Computed values

BBaF$_5$ (Pmn2$_1$) by DFT (r2SCAN) -> volume per atom 14 Å3/atom
NaTlS3 (Cm) by r2SCAN+rVV10 -> volume per atom 25 Å3/atom
In$_3$O$_7$Ta (P$\bar{1}$) by hybrid DFT (HSE06) -> volume per atom 12 Å3/atom
NbSiO4 (Pmmn) by hybrid DFT (HSE06) -> volume per atom 12 Å3/atom
In3PTe3 (Cc) by DFT (r2SCAN) -> volume per atom 33 Å3/atom
Pb2OF2 (P42/nmc) by DFT (r2SCAN) -> volume per atom 19 Å3/atom [measured: volume = 19.02 Å³/atom (diffraction)]
GeIrZr (Pnma) by DFT (r2SCAN) -> volume per atom 17 Å3/atom
IrO$_9$P$_3$ (P$\bar{1}$) by r2SCAN+rVV10 -> volume per atom 13 Å3/atom
InMg$_2$Sn$_3$ (Cmmm) by DFT (r2SCAN) -> volume per atom 25 Å3/atom
BeCa$_2$Pd$_6$ (Fm$\bar{3}$m) by DFT (r2SCAN) -> volume per atom 16 Å3/atom
Al$_2$Ca$_3$O$_6$ (R$\bar{3}$) by r2SCAN+rVV10 -> volume per atom 14 Å3/atom [measured: Al2Ca3O6 (Pm-3m): volume = 13.43 Å³/atom (diffraction)]
α-O$_3$SiSr by hybrid DFT (HSE06) -> volume per atom 15 Å3/atom [measured: volume = 14.87 Å³/atom (293 K, diffraction)]
GeSe2 (I-42d) by DFT (r2SCAN) -> volume per atom 28 Å3/atom
SeSi (Cmc2$_1$) by vdW-DF-cx -> volume per atom 24 Å3/atom
wurtz-stannite AgCd$_2$GaS$_4$ by DFT (r2SCAN) -> volume per atom 23 Å3/atom [measured: volume = 23.30 Å³/atom (293 K, diffraction)]
As$_4$Ba$_3$Li$_4$ (Immm) by r2SCAN+rVV10 -> volume per atom 24 Å3/atom